Computed values

* monoclinic Sb$_{2}$O$_{5}$ in C2/c, #15: r2SCAN volume per atom 11.5 Å³/atom; vs observed: volume = 11.37 Å³/atom (diffraction)
* orthorhombic Ba(OH)Br in Pnma, #62: r2SCAN+rVV10 volume per atom 21.2 Å³/atom
* tetragonal YNiSiH in P4/nmm, #129: r2SCAN volume per atom 13.7 Å³/atom
* orthorhombic Ba$_{2}$HgO$_{2}$Cl$_{2}$ in Cmce, #64: r2SCAN volume per atom 23.9 Å³/atom